{"compound": "alunite (KAl3(SO4)2(OH)6)", "method": "PBEsol, Reuss's bound, as under hydrostatic pressure", "bulk modulus B [GPa]": 55}
{"compound": "monoclinic GaTe", "space_group": "C2/m, #12", "method": "optB88-vdW", "longitudinal sound velocity [km/s]": 2.83, "shear wave velocity [km/s]": 1.64, "T_D [K]": 165, "observed": "Debye temperature 158 K (monoclinic)"}
{"compound": "USi3", "space_group": "Pm-3m", "method": "HSE06+D3", "U spin moment [μ_B]": 1.25}
{"compound": "NaAsS2", "space_group": "P21/c, #14", "method": "revPBE", "remark": "it relaxed far from the starting structure", "volume per atom [Å^3/atom]": 27.0, "observed": "volume 23.00 Å³/atom (diffraction)"}
{"compound": "olivine-type Tm2ZnS4", "system": "based on the r2SCAN crystal structure", "method": "G₀W₀@PBE", "remark": "4f levels left out", "computed band gap E_g [eV]": 3.80, "observed": "band gap 3.6 eV (olivine type)"}
{"compound": "monoclinic CsH2PO4", "space_group": "P21/m, #11", "method": "DFT-r2SCAN", "elastic stiffness coefficient c33 [GPa]": 37.2, "elastic stiffness coefficient c44 [GPa]": 10.5, "elastic stiffness coefficient c66 [GPa]": 8.7}
{"compound": "cubic BAs", "space_group": "F-43m", "method": "PBE0", "remark": "of the electrons alone, at long wavelengths", "n": 2.97, "optical anisotropy Δn": 0.000, "observed": "refractive index 3.04 (zincblende, at 908 nm)"}
{"compound": "orthorhombic ZnSiN2", "space_group": "Pna21", "method": "optB86b-vdW", "E_form [eV per atom]": -0.92}
{"compound": "spinel-type K2Cd(CN)4", "method": "DFT-r2SCAN", "lattice constant a [Å]": 12.864, "observed": "a = 12.87 Å (H1_1 (spinel type), diffraction)"}
{"compound": "Fe2As", "space_group": "P4/nmm, #129", "method": "rev-vdW-DF2", "E_form [eV per atom]": -0.07}
{"compound": "antifluorite Li2S", "space_group": "Fm-3m, #225", "method": "DFT-PBE", "lattice constant a [Å]": 5.709, "observed": "a = 5.704 Å (C1 (fluorite or antifluorite type))"}
{"compound": "tetragonal AgInS2", "method": "AM05", "volume per atom [Å^3/atom]": 24.1, "observed": "volume 24.16 Å³/atom (diffraction)"}
{"compound": "Re3B", "space_group": "Cmcm", "method": "PBE+D3", "remark": "from a calculation that gave no moduli", "elastic stiffness coefficient c11 [GPa]": 618, "elastic stiffness coefficient c12 [GPa]": 275, "elastic stiffness coefficient c13 [GPa]": 270, "elastic stiffness coefficient c33 [GPa]": 585, "elastic stiffness coefficient c44 [GPa]": -41.6, "elastic stiffness coefficient c66 [GPa]": 246}
{"compound": "YCd4O(BO3)3", "space_group": "Cm, #8", "method": "DFT-HSE06", "computed smallest valence-to-conduction band separation at the same k-point [eV]": 3.89}
{"compound": "Ce2O3", "space_group": "P-3m1", "method": "vdW-DF3-opt2", "Ce spin moment [μ_B]": 0.81}
{"compound": "CsNbB2O6", "space_group": "Pmn21, #31", "system": "based on the r2SCAN crystal structure", "method": "G₀W₀@r2SCAN", "computed band gap E_g [eV]": 5.81}